DFT results

Calculations on tetragonal scheelite LuNbO4 with MACE-MPA-0 (machine-learned potential) yield a wavenumber of the lowest-lying optical phonon at the Brillouin zone centre (negative if imaginary) of 101.7 cm-1.

With WC, we obtain for In2SnMoO8 [#65] a formation energy of -1.66 eV per atom.

Calculations on the (101) surface of Pt4NiAu [P4/mmm] (10.7 Å film) with r2SCAN+rVV10 (remark: doubtful: it includes the strain energy of another functional's geometry) yield an E_surf of 2.15 J/m².

Calculations on P_S (site 1 of 7) in In8SeS7 [#6] (1 in 14) with r²SCAN yield a lattice constant a of 4.626 Å, a cell parameter along the b axis of 4.003 Å, a lattice parameter c of 21.51 Å, an average of the 3 shortest interatomic distances from the doping site of 2.565 Å and a change in cell volume per atom of -1.254 %.

Calculations on Si substituting for Al (next to 6 Al, 2 Cu and 6 Ni) in CoNi3Cu2Al6 [Amm2] (1 in 12) with SevenNet-l3i5 (machine-learned potential) (remark: doubtful: it relaxed to a cell whose proportions differ from the given one's by over 8%) yield an energy of substitution of 0.65 eV.

With r²SCAN, we obtain for WNi4 [#12] an average volume per atom of 11.9 Å^3/atom. As measured, WNi4 (I4/m) has a volume of 11.67 Å³/atom (diffraction).

Calculations on the SrAuSbTe3 (010) surface [#11] (4.4 Å film) with r²SCAN yield a computed bandgap of 0.92 eV.

Calculations on neutral V_Si (site 3 of 5) in Si5C3 [#156] (32-atom cell, Si-rich) with GGA-PBEsol yield a formation energy of -2.10 eV.

With r²SCAN, we obtain for Pb substituting for Mo (next to 2 V and 6 W) in VW5Mo6 [Immm] (1 in 12) a DOS near E_F (about ±0.4 eV) of 0.523 states/eV per atom.

With r2SCAN+SOC, we obtain for the Ba2Sr6Au (111) surface [#225] (7.0 Å film) an E_vac − E_F of 2.56 eV.

With GGA-PBEsol, we obtain for neutral V_Sn (site 2 of 2) in SnGe2Si2 [#44] (30-atom cell, from the pure elements) a formation energy of 2.40 eV.

With GGA-PBEsol, we obtain for the TiMoN (100) surface [#129] (7.6 Å film) an E_surf of 2.89 J/m².

With MS0, we obtain for Y_W in 2H-WS2 (1 in 8) (remark: doubtful: the moment doesn't fit the electron count, so bands are partly filled on this k-mesh) a computed E_gap (HOMO-LUMO) of 0.000 eV.

Calculations on Bi_Te (site 1 of 3) in Mo4S5Te3 [#6] (1 in 6) with r²SCAN (remark: doubtful: the moment doesn't fit the electron count, so bands are partly filled on this k-mesh) yield a net spin magnetisation per cell of 0.875 Bohr magnetons and a maximum spin magnetic moment on a single atom of 0.240 Bohr magnetons.

Calculations on Mg3HfPd4 [#123] with GGA-PBEsol yield a computed bandgap of 0.00 eV.

With MVS, we obtain for Pb_Sb in stibioclaudetite (SbAsO3) (1 in 8) a net spin magnetisation per cell of 1.034 Bohr magnetons and a maximum spin magnetic moment on a single atom of 0.220 Bohr magnetons.

Calculations on Cd substituting for Li in LiLaC2N4 [P21/m] (1 in 4) with r²SCAN (remark: doubtful: the moment doesn't fit the electron count, so bands are partly filled on this k-mesh) yield a net spin magnetisation per cell of 0.556 Bohr magnetons and a maximum spin magnetic moment on a single atom of 0.061 Bohr magnetons.

Calculations on W3SeS4Te [#8] with PET-OMat-S+D3(BJ) (machine-learned potential) yield a B_0 of 59 GPa.

With rMS-RPBEl, we obtain for neutral Ti_i in Cs2NaTiF6 [#225] (30-atom cell, from the pure elements) (remark: doubtful: it includes the strain energy of another functional's geometry) a formation energy of 4.82 eV.

With PBEsol+D3, we obtain for the Lu2O2Se (11-20) surface [#164] (7.4 Å film) (remark: doubtful: it includes the strain energy of another functional's geometry) an E_surf of 1.54 J/m².

Calculations on the (010) surface of SnGeSeTe [R3m] (10.4 Å film) with r²SCAN yield a CBM depth below vacuum of 4.09 eV.

Calculations on Fe_Ta in 2H-TaSe2 [#194] (1 in 8) with rVV10 yield a lattice constant a of 3.470 Å, a lattice parameter c of 12.99 Å, an average of the 6 shortest interatomic distances from the doping site of 2.517 Å and a change in cell volume per atom of -2.021 %.

Calculations on neutral Cu_Zn in SrIrCuZn [#160] (32-atom cell, from the pure elements) with r2SCAN+SOC (remark: doubtful: it includes the strain energy of another functional's geometry) yield a formation energy of 0.65 eV.

With SG4, we obtain for the FeSi2 (101) surface [#123] (9.5 Å film) (remark: doubtful: it includes the strain energy of another functional's geometry) an E_surf of 1.97 J/m².